Calculated properties

* Ag7AsS6 [P213]: optB86b-vdW volume 20.4 Å³ per atom [measured: volume = 20.52 Å³/atom (diffraction)]
* SrGa₂S₄ [Fddd]: rVV10 volume 24.0 Å³ per atom
* CrF3 [R-3c]: r2SCAN+rVV10 volume 11.3 Å³ per atom
* fluorite-type HgF₂: optB88-vdW calculated least direct gap 0.88 eV
* β-CdTeO₃ [Pnma]: SCAN lattice constant a 7.461 Å, lattice constant b 14.514 Å, lattice constant c 11.052 Å [measured: a = 7.458, b = 14.522, c = 11.046 Å (293 K, diffraction, on the paper's own axes)]
* tetragonal V₅Si₃: vdW-DF2 volume 13.6 Å³ per atom [measured: volume = 13.21 Å³/atom (diffraction)]
* CaTe₂O₅ [P2₁/c]: r2SCANh lattice constant a 9.448 Å, lattice constant b 5.729 Å, lattice constant c 11.067 Å, cell angle β 114.65 degrees
* demicheleite-(Cl) (BiSCl): rev-vdW-DF2 formation energy -0.77 eV per atom [measured: formation enthalpy = -208 kJ/mol (give or take 0.023, at 298 K, from decomposition pressures)]
* YbCl₂ [Pbca]: r2SCAN+D3 volume 24.3 Å³ per atom [measured: volume = 25.61 Å³/atom (diffraction)]
* Sr-åkermanite (Sr₂MgSi₂O₇) [P4̄2₁m]: HSE06 formation energy -3.10 eV per atom [measured: formation enthalpy = -921.74 kcal/mol (298 K)]
* InBr [Cmcm]: vdW-DF3-opt2 formation energy -0.70 eV per atom [measured: formation enthalpy = -41.9 kcal/mol (298 K)]
* wurtz-stannite Cu₂ZnSiS₄: SCAN calculated least direct gap 1.78 eV [measured: smallest direct gap = 3.48 eV (wurtz-stannite, single crystal, E parallel to c, extrapolated to 0 K, piezoreflectance)]
* CuNb₃O₈ [P2₁/c]: LDA lattice constant a 7.392 Å, lattice constant b 4.997 Å, lattice constant c 15.052 Å, cell angle β 107.58 degrees [measured: a = 7.536 Å (powder X-ray diffraction, on the paper's own axes)]
* 211 MAX phase Ta₂AlC: PBEsol (remark: without LO-TO splitting) highest zone-center phonon frequency 682 cm⁻¹
* K₂Ce(PO₄)₂ [I4₁/amd], using the r²SCAN-relaxed structure: B3LYP calculated least direct gap 3.39 eV [measured: K2Ce(PO4)2 (P21/c): band gap = 2.46 eV (optical absorption)]
* RbY(TeO₃)₂ [Pnma]: r2SCAN lattice constant a 13.821 Å, lattice constant b 6.062 Å, lattice constant c 8.679 Å [measured: a = 13.728, b = 6.041, c = 8.632 Å (298 K, diffraction, on the paper's own axes)]
* Fe2SiO4 [Pnma]: MS2 isotropic shear modulus 94.7 GPa, isotropic Young's modulus 243 GPa, isotropic Poisson's ratio 0.283, elastic constant C11 280 GPa, elastic constant C12 123 GPa, elastic constant C13 134 GPa [measured: shear modulus = 50.7 GPa (fayalite (olivine), single crystal, 298 K, isotropic average from recommended single-crystal moduli), Young's modulus = 141 GPa (296 K, from the bulk modulus and Poisson's ratio measured by Chung), Poisson's ratio = 0.332 (295 K, Voigt-Reuss-Hill average of measured elastic constants)]
* beta-NaFeO₂: LDA lattice constant a 5.555 Å, lattice constant b 6.846 Å, lattice constant c 5.297 Å [measured: a = 5.672, b = 7.136, c = 5.377 Å (diffraction, on the paper's own axes)]
* Ba2YCu3O7 [Pmmm]: PBE+D3 elastic constant C33 159 GPa, elastic constant C44 52.3 GPa, elastic constant C66 86.6 GPa
* KTP-type RbTiO(PO₄): r2SCANh formation energy -2.88 eV per atom
* SrMn₂As₂ [P3̄m1]: rVV10 lattice constant a 4.231 Å, lattice constant c 7.293 Å [measured: a = 4.296, c = 7.3 Å (trigonal CaAl2Si2-type, 300 K, hexagonal setting, powder XRD Rietveld)]
* Heusler Ni2MnSn [Fm-3m]: PBE+D3 net magnetic moment 1.01 μB per atom [measured: saturation moment per atom = 1.05 μB (L21, spontaneous magnetisation at 4.2 or 5 K)]
* Cr₂N [P3̄1m]: LAK formation energy -0.29 eV per atom [measured: formation enthalpy = -30.5 kcal/mol (298 K)]
* filled skutterudite CeFe₄P₁₂: r2SCAN-L formation energy -0.60 eV per atom